DFT results

compound, symmetry, case, functional, remark, result, lab value
Co9Mg5P7, "P-6, no. 174", -1% strain applied along the [0001] axis, PBEsol, -, "density of states within about 0.4 eV of the Fermi level 0.631 states/eV per atom; energy relative to the unstrained cell 0.666 meV/atom; uniaxial stress, positive in tension -1.621 GPa", -
CoNiSi4, "P4/mmm, no. 123", +2% axial strain along [001] at fixed cross-section, PET-OMat-S (machine-learned potential), -, lowest optical phonon at the zone centre (negative if imaginary) 160.8 cm⁻¹, -
CaCo4Cr3O12, "Im-3, no. 204", -, PBE+U, -, net moment 0.80 μB per atom, -
LaNO2Ti, "Pmma, no. 51", under an applied pressure of 15 GPa, PBE, doubtful: the result may have an error that comes from the set-up or the analysis, mean electron mass 0.52 electron masses, -
CrLiO2, "C2/m, no. 12", -, LDA+U, -, largest spin moment on one atom 2.659 μB, "CrLiO2 (R-3m): ordered moment 2.68 μB (for Cr, give or take 0.13)"
SeTeV, -, "nanosheet, keeping the MoSeTe lattice", PBE, -, mean distance to the nearest neighbour 2.568 Å; height between the outermost atoms 3.363 Å; mean distance from the V site to its 6 nearest neighbours 2.605 Å, -
InN6Sc2Y3, "Cm, no. 8", "(010) in-plane biaxial strain of -2.25%, no out-of-plane cell relaxation", PET-OMat-S (machine-learned potential), -, "energy relative to the unstrained cell 17.98 meV/atom; mean in-plane stress, positive in tension -9.979 GPa", -
ZrSiC2, P63mc, on the lattice of TiSiC2, HSE06, -, computed smallest direct gap 0.958 eV, -
CrO6W, "P4/nmm, no. 129", -, PET-MAD-S 1.6 (machine-learned potential), -, elastic constant C44 22.92 GPa; highest zone-centre vibration of the computed cell 1126 cm⁻¹; Poisson's ratio (Hill average) 0.184; longitudinal speed of sound in a polycrystal 4.934 km/s; transverse speed of sound in a polycrystal 3.070 km/s; elastic Debye temperature 417.4 K, -
CaMgGe, F-43m, -2% biaxial strain in the (111) plane, HSE06@PBE, -, computed band gap 1.08 eV, -
zinc-blende ClCu, "F-43m, no. 216", "(110) biaxial strain, ε = -0.75%", PBE+D3(BJ), -, lowest optical phonon at the zone centre (negative if imaginary) 163.0 cm⁻¹, -
CuGaSTe, "Pm, no. 6", -, PBEsol, -, density of states within about 0.2 eV of the Fermi level 0.688 states/eV per atom, -
AuO2, "Fm-3m, no. 225", -, LDA, -, energy of formation 0.24 eV per atom, -
BeS2Zn, "P3m1, no. 156", -, MACE-MPA-0 (machine-learned potential), -, volume 17.3 Å³ per atom, -
ordered HfSn0.5Si0.5O4, "Pm, no. 6", -, PET-OMat-S (machine-learned potential), -, lowest optical phonon at the zone centre (negative if imaginary) -138.8 cm⁻¹, -
Se2Ti, "P4_2/nmc, no. 137", under an applied pressure of 2 GPa, r2SCAN, -, volume 20.9 Å³ per atom, Se2Ti (P-3m1) at ambient pressure: volume 21.80 Å³/atom (diffraction)